Compound & Space group & System & Theory & net magnetic moment μ [μB per atom] & measured \\
\hline
Sc$_4$Ni$_7$Ga$_6$ intermetallic & Im$\bar{3}$m & - & DFT-PBE & 0.00 & - \\
cubic barium ruthenate & - & - & DFT-PBEsol & 0.22 & saturation moment per atom 0.16 μB (3C cubic perovskite) \\
SnGeRhVTe$_6$ & - & 2D form & DFT-HSE06 & 0.20 & - \\
CdMn4S5 & R-3m & +1.5% biaxial strain in the (0001) plane & DFT-PBEsol & 1.71 & - \\
cesium hexachlororhenate & Fm$\bar{3}$m & - & DFT-HSE06 & 0.33 & - \\
CoHfF$_6$ (cobalt hafnium fluoride) & Fm$\bar{3}$m & - & DFT-r2SCAN & 0.38 & - \\
Fe$_2$IrNi$_5$ intermetallic & I4/mmm & - & PBE+rVV10L & 1.20 & - \\
Na$_5$CoSO$_2$ & P4/mmm & -1.5% biaxial strain in the (001) plane, other dimensions held & PBE+U & 0.22 & - \\